First-principles data

Within r2SCAN, Cd4BaNa (P63mc, hexagonal) is found to have a density ρ of 6.16 g/cm³, a cohesive energy per atom of 1.49 eV atom⁻¹ and an electronic density of states at the Fermi level N(E_F) of 0.44 per eV per atom. Within r²SCAN+D4, AlSeCl7 (R3m, rhombohedral) is found to have a volume of 33.7 A^3/atom. Experimentally, AlSeCl7 (P1) has a volume of 28.02 Å³/atom (diffraction). europium borate (R-3c, rhombohedral) was studied in r2SCAN, where its maximum on-site magnetic moment equals 5.98 μB, its μ_0M_s equals 1.11 T and its ferromagnetic stabilization energy relative to the lowest competing magnetic order equals 4 meV per magnetic atom. SrBe2P2O8 (P21/c, monoclinic) was studied in DD-RSH-CAM with spin-orbit coupling, where its theoretical lowest direct band-to-band transition energy minus band gap in DD-RSH-CAM equals 0.00 eV. TlMgVO4 (P1) was studied in r2SCAN, where its formation energy equals -2.37 eV atom⁻¹. RbGe2Br3Cl2 (Ama2) was studied in r²SCAN+rVV10, where its volume equals 30.8 A^3/atom. Within r²SCAN+rVV10, Sr(OH)2·H2O (Pc, monoclinic) is found to have a minimum optical phonon frequency at q = 0 of 50 cm⁻¹ and a highest zone-centre phonon wavenumber with the longitudinal-optical (LO) correction of 3748 cm⁻¹. strontium hexafluorosilicate (R-3, rhombohedral) was studied in PBE, where its formation energy equals -3.50 eV atom⁻¹. LuSBr (Pmmn, orthorhombic) was studied in an optimally tuned hybrid (PBE-based), where its tuned short-range Fock exchange fraction α equals 29.9 % and its Wannier function spread (tuning orbital) equals 2.18 Å². Within r2SCAN, NbB3 (P63/mmc, hexagonal) is found to have a volume of 9.9 A^3/atom. Within PBE linear response, mean field, Fe3Ge (Pm-3m) (transition: Curie) is found to have a mean-field T_C from linear-response exchange parameters of 1183 K. Within r2SCAN, NbCrLi2O4 (P63/mmc, hexagonal) is found to have a maximum on-site magnetic moment of 2.38 μB and a μ_0M_s of 0.00 T. Within r2SCAN, FeSrON (I212121, orthorhombic) is found to have a density ρ of 4.91 g/cm³, a formation energy ΔE_cp relative to the most competing phases of 208 meV per atom and a cohesive energy per atom of 4.87 eV atom⁻¹. NaCaY2F9 (I4/mmm) was studied in r²SCAN0, where its theoretical electronic band gap equals 9.88 eV. Within r2SCAN, Al2Cr2V3C3 (R-3m, rhombohedral) (no spin) is found to have a compression modulus of 209 GPa. Within HSE06, SnInPN4 (I-4, tetragonal) is found to have a theoretical minimum direct energy gap of 3.55 eV. In3CoHf5 (I4mm, tetragonal) was studied in r2SCAN, where its magnetization M equals 0.11 μB/atom. W9P (P4/nmm, tetragonal) was studied in PBE, where its magnetization M equals 0.00 μB/atom. zirconium carbosulfide MAX phase was studied in PBE, where its volume equals 15.5 A^3/atom. Measurements on Zr2CS (P63/mmc) find a volume of 15.12 Å³/atom (diffraction). ScLiK2H6 (Fm-3m, cubic) was studied in r2SCAN, where its volume equals 13.9 A^3/atom. CdPoO3 (Pna21, orthorhombic) was studied in r²SCAN+rVV10, where its shear modulus equals 33 GPa and its elastic modulus (E) equals 88 GPa. NaSbSe2 (P4122, tetragonal) was studied in r²SCAN+rVV10, where its formation energy ΔE_cp relative to the most competing phases equals -52 meV per atom. HfAl2S4 (P-3m1, trigonal) was studied in HSE06, where its theoretical electronic band gap equals 1.40 eV. Sr2CsBr4Cl (I4/mcm, tetragonal) was studied in r²SCAN with spin-orbit coupling, where its r2SCAN spin splitting at the valence band maximum equals 0.000 meV, its α_R (VBM, r2SCAN) equals 0.00 eV Å, its r²SCAN spin-splitting energy ΔE at the CBM equals 0.000 meV, its Rashba parameter at the conduction band minimum (r2SCAN) equals 0.00 eV Å and its valley splitting at the valence band maximum (r2SCAN) equals 0.000 meV.